We ran r2SCAN+rVV10 on tetragonal AlGaHgSe₄ (#82) and found that its density is 5.76 g/cm³, its energy above competing phases is 18 meV/atom and its cohesive energy is 3.31 eV/atom.
We ran r2SCAN+rVV10 on rhombohedral CrS₃Sc (#161) and found that its largest atomic moment is 2.75 μB, its magnetisation is 0.37 T and its lead of parallel spins over the best other order is 6.4 meV per magnetic atom.
When cubic BaGe₂ (#227) is calculated with r2SCAN, the volume is 25.3 Å³ per atom. Measurements on BaGe2 (I41/amd) find a volume of 27.93 Å³/atom (diffraction).
When NaNbOCl4 (C2) is calculated with at 0 K, r2SCAN+rVV10, the largest clamped Pockels coefficient r is 14.02 pm/V, the largest clamped n³r is 84.9 pm/V and the clamped n³r over the permittivity along the field in the best direction is 13.84 pm/V.
When hexagonal As₃Cs₃GeLi₂ (#189) is calculated with at 0 K, r2SCAN+rVV10, the largest clamped Pockels coefficient r is 3.93 pm/V, the largest clamped n³r is 68.0 pm/V and the clamped n³r over the permittivity along the field in the best direction is 6.89 pm/V.
We ran r2SCAN+rVV10 on monoclinic La₂PbS₄ (#9) and found that its lowest optical vibration at Γ is 36 cm⁻¹ and its highest vibration at Γ, with the longitudinal shift is 290 cm⁻¹.
When monoclinic AuKS₂ (#12) is calculated with HSE06, the theoretical least direct gap is 2.21 eV.
We ran r2SCAN+rVV10 on hexagonal ClPb₂Sb (#187) and found that its theoretical band gap is 0.00 eV.
When Mg3NiPt2Sn3 (P3m1) is calculated with r2SCAN, from the optical spectrum, the plasma energy of the free electrons is 4.79 eV.
When trigonal Al₂Ba₂Ge₂O₁₂W (#149) (temperature: 300) is calculated with Boltzmann equation in PET-MAD, on a structure that the potential relaxed and DFT didn't, the mean lattice thermal conductivity at 300 K by the Boltzmann equation in a learned potential is 3.46 W/(m K), the mean lattice thermal conductivity with one isotope of each element at 300 K by the Boltzmann equation in a learned potential is 3.50 W/(m K), the mean width of the phonons, as a share of their frequency, at 300 K by the Boltzmann equation in a learned potential is 2.4 %, the share of the lattice thermal conductivity that is tunnelling between modes at 300 K by the Boltzmann equation in a learned potential is 12 %, the share of the heat-carrying phonons' scattering that is by four-phonon collisions at 300 K by the Boltzmann equation in a learned potential is 6 % and the free path beyond which half of the heat is carried at 300 K by the Boltzmann equation in a learned potential is 10.0 nm.
We ran r2SCAN+rVV10 with independent particles and HSE06's gap, where absorption reaches 1 per μm on trigonal Br₉Cs₃Sn₂ (#156) (remark: by direct transitions alone, 0.16 eV above the indirect gap) and found that its photon energy at which absorption reaches 1 per μm is 1.37 eV.
When trigonal F₆Rb₂Ti (#164) is calculated with r2SCAN, of the electrons alone, at long wavelengths, the refractive index is 1.506 and the birefringence is 0.021.
We ran r2SCAN, of the electrons alone, at long wavelengths on orthorhombic AcBN₂ (#36) and found that its refractive index is 2.428 and its birefringence is 0.118.
We ran r2SCAN on tetragonal CaCu₂Mg₂ (#139) and found that its magnetic moment is 0.00 μB per atom.
We ran r2SCAN on cubic Al₄CaLi (#216) and found that its formation energy is -0.19 eV per atom.
When SrNbVO6 (Cm) is calculated with r2SCAN, the formation energy is -2.94 eV per atom.
We ran isotropic Eliashberg theory in r2SCAN on AlB2-type B₂Sc and found that its superconducting temperature by isotropic Eliashberg theory is 0.1 K.
We ran r2SCAN on hexagonal GeTc₇ (#187) and found that its theoretical band gap is 0.00 eV.
We ran r2SCAN+rVV10 on RaTeI (P21/c) and found that its density is 6.33 g/cm³, its energy above competing phases is -7 meV/atom and its cohesive energy is 3.60 eV/atom.
When AlSCl (P21/c) is calculated with r2SCAN+rVV10, the volume is 23.5 Å³ per atom.
We ran r2SCAN on rhombohedral CrInS₃ (#161) and found that its density is 4.49 g/cm³, its energy above competing phases is 57 meV/atom and its cohesive energy is 3.80 eV/atom.
We ran HSE06 on rhombohedral BaCdO₆Ti₂ (#148) and found that its theoretical least direct gap is 4.75 eV.
We ran r2SCAN+rVV10 on hexagonal NiSbSr (#187) and found that its magnetic moment is 0.00 μB per atom.
When trigonal Br₅Ca₂PSn (#156) is calculated with r2SCAN+rVV10, the theoretical least direct gap is 1.72 eV.